Computed values

RPBE gives GePbCSn in P3m1, No. 156 (-1.5% (0001) biaxial strain) a ΔE vs. the undeformed cell of 4.189 meV atom⁻¹ and a half-trace of the in-plane stress tensor (compression negative) of -1.636 GPa.
MACE-MPA-0 (machine-learned potential) gives RuCo₂Si₆ in P3̄m1, No. 164 a modulus of rigidity (Hill average) of 34.55 GPa, a Young's modulus E in the Hill approximation of 97.19 GPa, an elastic stiffness constant C11 of 229.8 GPa, an elastic stiffness constant C12 of 141.3 GPa, an elastic stiffness constant C13 of 142.9 GPa and an elastic stiffness constant C33 of 246.9 GPa.
Measurements on unstrained YBi2O4Cl (P4/mmm) find a volume of 16.46 Å³/atom (diffraction). LDA gives YBi₂O₄Cl in P4/mmm, No. 123 (+0.75% (110) biaxial strain) an average volume per atom of 16.2 Å^3/atom.
Measurements on SiO2 (P42/mnm) at ambient pressure find an optical gap of 8.75 eV (single crystal, 290 K, optical absorption threshold). HSE gives rutile-type silica (at p = 3 GPa) a computed Eg^dir of 7.368 eV.